Within HSE06@PBE, Ga4Se3S [P3m1] (applied [11-20]–[0001] shear of +1.2%) is found to have a theoretical energy band gap of 1.75 eV.

Within r2SCAN, PdCo2F6 [Cmce] is found to have a maximum site-projected spin moment of 2.750 Bohr magnetons.

Within revPBE, Sr3Hf2TaO9 [P-3m1] is found to have a cell volume per atom of 14.2 A^3/atom.

Within PBEsol, W3MoC4 [Imm2] (+1.5% uniaxial strain along [100]) is found to have a unit-cell parameter a of 2.942 Å, a unit-cell parameter b of 11.26 Å, a c of 4.991 Å, a ρ of 13.96 g cm⁻³, a mean nearest-neighbor separation of 2.184 Å and a minimum first-shell distance around C of 2.179 Å.

indium monoantimonide (InSb) (+1% [001] uniaxial strain) was studied in HSE03, where its theoretical energy band gap equals 0.00 eV. Experimentally, unstrained InSb (F-43m) has a band gap of 0.16 eV.

Within PBEsol, PtPb4 [Ccce] (on the lattice of PtSn4) is found to have a mean nearest-neighbor separation of 2.765 Å and a Pb-site bond length averaged over the 4 nearest neighbours of 2.901 Å.

CrReS6 [P4/m] (at 10 GPa) was studied in PBE, where its density of states N(E) averaged over approximately EF ± 0.2 eV equals 0.416 states/eV per atom.

Within MEAM (force field), 4H-carborundum (starting from P63mc structure 2) is found to have an energy per atom referenced to the R3m structure of 2.19 meV per atom.

NaInH4 [R-3m] was studied in rev-vdW-DF2, where its cell volume per atom equals 11.6 A^3/atom.

Within PBE, ScPb2TaO6 [Amm2] is found to have an enthalpy of formation of -2.37 eV atom⁻¹.

RuCoNiSi6 [P3m1] was studied in optB88-vdW, where its density of states N(E) averaged over approximately EF ± 0.2 eV equals 0.386 states/eV per atom.

Within SCAN, Y5Pb3 [P63/mcm] (biaxially strained by +3% in the (10-10) plane) is found to have a density of states N(E) averaged over approximately EF ± 0.4 eV of 0.607 states/eV per atom.